DFT results

Formula, Symmetry, System, measured, Method, Theoretical band gap [eV]
tetragonal CrSn3, "I4/mmm, tetragonal", -, -, hybrid DFT (HSE06), 0.0
rhombohedral In2Al5P3As4, "R3m, rhombohedral", pressure: 3 GPa, -, hybrid DFT (HSE06), 1.4
orthorhombic NbGeO4, "Cmmm, orthorhombic", under biaxial strain of -2% in the (001) plane, -, DFT (r2SCAN), 0.0
orthorhombic Zr6FeCu5, "Immm, orthorhombic", -, -, hybrid DFT (HSE06), 0.0
Hf2Zr2NbS10, P3m1, +0.5% biaxial strain in the (0001) plane, -, HSE06+D3(BJ), 0.0
orthorhombic CO2, "Pbcn, orthorhombic", pressure: 1 GPa, -, HSE06+D3, 8.4
monoclinic AlSBr, "P21/m, monoclinic", -, -, r²SCAN+D3(BJ), 3.5
orthorhombic IrCuC4, "Cmmm, orthorhombic", constrained to the IrCuO4 lattice, -, DFT (PBEsol), 0.0
tetragonal V2PdCu, "P4/mmm, tetragonal", -, -, hybrid DFT (HSE06), 0.0
monoclinic Mg2Al2MnS6, "C2/m, monoclinic", -, -, BEEF-vdW, 1.0
monoclinic K2Li3Br5, "C2/m, monoclinic", -, -, hybrid DFT (HSE06), 5.7
rhombohedral La2Rh3Al, "R-3m, rhombohedral", -, -, M06-SX, 0.0
orthorhombic V2MoO8, "Cmm2, orthorhombic", under biaxial strain of +2% in the (010) plane, -, evGW0@PBEsol, 2.6
MoCo5Pt6, Immm, at 2 GPa, -, DFT (PBEsol), 0.0
rhombohedral Ru2CoNi2Al3, "R3m, rhombohedral", uniaxial strain ∥ [1-100]: +2%, -, DFT (r2SCAN), 0.0
SnCd3SeTe3, R3m, -, -, PBE0, 1.6
tetragonal Ti2FeAuCo2Al2, "P-4m2, tetragonal", under biaxial strain of +1.5% in the (001) plane, -, PBEsol+DMFT, 0.0
ScGeBiTe4, -, "2D sheet, +1.5% in-plane biaxial strain", -, HSEsol, 1.2
tetragonal Ga5As2Sb3, "I-4m2, tetragonal", "under uniaxial strain of +2.4% in the [110] direction, other dimensions fixed", -, r²SCANh, 0.6
trigonal Zr4Si2CN, "P-3m1, trigonal", constrained to the Ti4Si2CN lattice, -, r²SCAN+D3(BJ)-ATM, 0.0
tetragonal CaRuC, "P4/nmm, tetragonal", pressure: 3 GPa, -, hybrid DFT (HSE06), 0.0
Pb4MgS2Se3, R-3m, -, -, PBE0, 1.4
CsCrTe2, R3m, -1% biaxial strain in the (0001) plane, -, hybrid DFT (HSE06), 1.0
monoclinic WReS2Te2, "Cm, monoclinic", pressure: 4 GPa, -, r²SCAN+D3(BJ), 0.0
monoclinic HfS3, "P21/m, monoclinic", uniaxial strain ∥ [100]: +3%, "unstrained HfS3 (ZrSe3 type, P21/m): optical gap 1.95 eV (diffuse reflectance spectroscopy)", HSE06+D3, 1.9
TaMoV2GeSi, Pm, -, -, DFT (PBEsol), 0.0
rutile-type TaO2, -, -, "TaO2 (P42/mnm): band gap 0.3 eV (film, spectroscopic ellipsometry)", hybrid DFT (HSE06), 0.0
rhombohedral CuCrTe2, "R-3m, rhombohedral", pressure: 4 GPa, -, TM, 0.0
tetragonal Nb3B2, "P4/mbm, tetragonal", -, "band gap 0 eV (metallic, no gap)", hybrid DFT (HSE06), 0.0
CsCl-type PbTe, -, pressure: 4.5 GPa, "PbTe (phase not stated) at ambient pressure: band gap 0.3 eV (298 K, from conductivity slope or optical absorption edge, not stated which)", DFT (PBEsol), 0.0
In5AlP5Sb, Pmm2, +2% uniaxial strain along [100], -, M08-SO, 2.4
rhombohedral Sc4RhCo2Hg, "R-3m, rhombohedral", under biaxial strain of -2.4% in the (0001) plane, -, DFT (PBEsol), 0.0